Neutral V_Sc in rhombohedral MgSc₃Se₈Y₃ in No. 166 (cell size N_atoms = 30) was studied in HISS, where its DOS within ~0.4 eV of EF equals 0.210 states/eV per atom.
CeCoGe3 in I4mm was studied in HSE06 (remark: doubtful: the cells may be in different spin or electronic states, so their differences needn't come from the stated change), where its DOS within ~0.4 eV of EF equals 0.564 states/eV per atom.
Neutral Oᵢ in tetragonal CuO₄S in No. 112 (cell size N_atoms = 24) was studied in LDA+U (remark: doubtful), where its DOS within ~0.4 eV of EF equals 0.006 states/eV per atom, its net μ_spin per cell equals 0.000 μ_B and its largest local spin magnetic moment μ_spin equals 0.678 μ_B.
Within HSE06+D3(BJ), monoclinic ordered ZrS₁.₂₅Se₀.₂₅Te₀.₅ in No. 6 (remark: doubtful: the average over energy may be far from the value at the Fermi level itself, and can even change the other way) is found to have a DOS within ~0.4 eV of EF of 0.071 states/eV per atom.
B substituting for C in Yb2CN2O2 in P-3m1 (1 in 4) was studied in PBEsol, where its DOS within ~0.4 eV of EF equals 3.056 states/eV per atom.
orthorhombic B₂₀Na₃ in No. 65 was studied in v2-sregTM, where its DOS within ~0.4 eV of EF equals 0.088 states/eV per atom.
Within AM05, Y3AuAl3Si2 in P31m is found to have a DOS within ~0.4 eV of EF of 0.455 states/eV per atom.
Experiment gives AlCo2Ta (Fm-3m) an ordered moment of 0.75 μB (for Co). Within LDA, cubic AlCo₂Ta in No. 225 is found to have a DOS within ~0.4 eV of EF of 0.796 states/eV per atom, a spin polarization near the Fermi level of -5.79 % and a largest local spin magnetic moment μ_spin of 0.711 μ_B.
Neutral V_Ga in hexagonal Ga₃La in No. 194 (cell size N_atoms = 24) was studied in vdW-DF3-opt2, where its DOS within ~0.4 eV of EF equals 0.417 states/eV per atom.
Within vdW-DF3-opt1, B_S (site 1 of 2) in rhombohedral CP₃S₄Y₈ in No. 166 (1/8 substitution) is found to have a DOS within ~0.4 eV of EF of 0.244 states/eV per atom.
2H-TaSe2 in P63/mmc was studied in vdW-DF-C09, where its DOS within ~0.4 eV of EF equals 0.670 states/eV per atom.
Pd2Ga3 in C2/m was studied in r²SCAN, where its DOS within ~0.4 eV of EF equals 0.253 states/eV per atom.
Within OFR2, 1T-ZrTe2 in P-3m1 is found to have a DOS within ~0.4 eV of EF of 0.288 states/eV per atom.
Within HSE06, Sc3Rh4Ga in R-3m is found to have a DOS within ~0.4 eV of EF of 0.193 states/eV per atom.
Within r2SCAN+SOC, As_Ge in A15 GeV₃ in No. 223 (1/8 substitution) is found to have a DOS within ~0.4 eV of EF of 1.150 states/eV per atom.
Within PBEsol, neutral Zr_Hf (site 2 of 2) in monoclinic Hf₄N₇Zr₃ in No. 12 (cell size N_atoms = 42) is found to have a DOS within ~0.4 eV of EF of 0.316 states/eV per atom.
monoclinic Al₃Ba₂Pt₂ in No. 12 was studied in r²SCAN, where its DOS within ~0.4 eV of EF equals 0.518 states/eV per atom, its Hill-averaged shear modulus GH equals 31.20 GPa, its polycrystalline Young's modulus (Hill) equals 81.29 GPa, its Poisson's ratio νH in the Hill approximation equals 0.302, its vL (polycrystal) equals 3.872 km s⁻¹ and its transverse elastic wave velocity in the polycrystal equals 2.060 km s⁻¹.
Ga substituting for In in CaZnIn in Pnma (1 in 8) was studied in r²SCAN, where its DOS within ~0.4 eV of EF equals 0.385 states/eV per atom.
tetragonal CGeSi(110) in No. 109 (thickness t = 3.6 Å) was studied in rev-vdW-DF2, where its DOS within ~0.4 eV of EF equals 0.405 states/eV per atom.
monoclinic La₅NS₄ in No. 12 was studied in PBEsol, where its DOS within ~0.4 eV of EF equals 0.450 states/eV per atom.
Experimentally, CoPt (P4/mmm) has an ordered moment of 1.7 μB (for Co, on a powder). Within HSE12s, L10 CoPt in P4/mmm is found to have a DOS within ~0.4 eV of EF of 0.344 states/eV per atom, a spin polarization near the Fermi level of -40.21 % and a largest local spin magnetic moment μ_spin of 2.517 μ_B.
trigonal LiMn₂Se₆Zr in No. 164 was studied in r²SCAN, where its DOS within ~0.4 eV of EF equals 0.302 states/eV per atom, its spin polarization near the Fermi level equals 91.07 % and its largest local spin magnetic moment μ_spin equals 3.780 μ_B.
Cd substituting for Al in Pt4Pd3Al in C2/m (1 in 4) was studied in r²SCAN, where its DOS within ~0.4 eV of EF equals 0.972 states/eV per atom.
Within OFR2, monoclinic Fe₃Ni₂Pd₂Pt₂ in No. 8 is found to have a DOS within ~0.4 eV of EF of 0.816 states/eV per atom, a spin polarization near the Fermi level of -54.28 % and a largest local spin magnetic moment μ_spin of 3.168 μ_B.